Simulation summary

formula; space group; system; method; remark; result; experimental value
RbAgZnS₂; C2/c, no. 15; -; BEEF-vdW; -; average volume per atom 25.4 Å^3/atom; -
PbHgS₂; C2/m, no. 12; -; HISS+SOC; -; calculated electronic band gap 0.65 eV; -
ordered HfIn₀.₅Al₀.₅; I4̄m2, no. 119; -; WC; -; formation energy per atom -0.28 eV per atom; -
Ba₂SrAs₂; P3̄m1, no. 164; -; SOGGA; without LO-TO splitting; highest Γ-point phonon frequency 145 1/cm; -
NaTlSSe; I2₁2₁2₁, no. 24; -; PBEsol; without LO-TO splitting; highest Γ-point phonon frequency 274 1/cm; -
NaSbSe₂; R3̄m, no. 166; -; HSE12s; -; calculated electronic band gap 1.11 eV; NaSbSe2 (Fm-3m): band gap 1.3 eV (298 K, approximate)
NbVW₂; P4/mmm, no. 123; -; PBEsol; -; Debye temperature from elastic constants 314.2 K; -
Mg₂In₃; R3̄m, no. 166; -; PET-OMat-S (machine-learned potential); -; formation energy per atom -0.07 eV per atom; -
InAl2PAs2; P3m1; +2% uniaxial strain along [0001], other dimensions held; GFN1-xTB (tight binding); -; "strain energy per atom 3.045 meV atom⁻¹; uniaxial stress (tension positive) 2.121 GPa"; -
BN; Fmm2; +6.75% shear strain between [001] and [100]; rVV10; without LO-TO splitting; highest Γ-point phonon frequency 1369 1/cm; unstrained BN (hexagonal, P63/mmc): highest zone-centre phonon 1370 cm⁻¹ (Lorentz oscillator parameters from literature infrared data)
In2Ga2S3Se; Cm; +3% biaxial strain in the (100) plane, other dimensions held; r2SCAN+D3(BJ); -; "average distance from each atom to its closest neighbor 2.416 Å; shortest bond length from Ga to its first coordination sphere 2.331 Å; longest center-to-vertex distance in the Ga coordination polyhedron 2.627 Å"; -
BaAgSi; P6₃/mmc, no. 194; -; PET-OMat-S (machine-learned potential); -; average volume per atom 28.6 Å^3/atom; -
PbHg4Se2Te3; I-4m2; -; PBEsol; without LO-TO splitting; highest Γ-point phonon frequency 150 1/cm; -
Pd₃Si₂; P3̄m1, no. 164; -; MS-PBEl; -; formation energy per atom -0.50 eV per atom; -
HfRuI6; P-31m; -0.75% biaxial strain in the (0001) plane; rVV10; -; average volume per atom 35.3 Å^3/atom; -
ZrTi2Pt3Si3; P3m1; +2% biaxial strain in the (0001) plane; r2SCAN; -; average volume per atom 18.0 Å^3/atom; -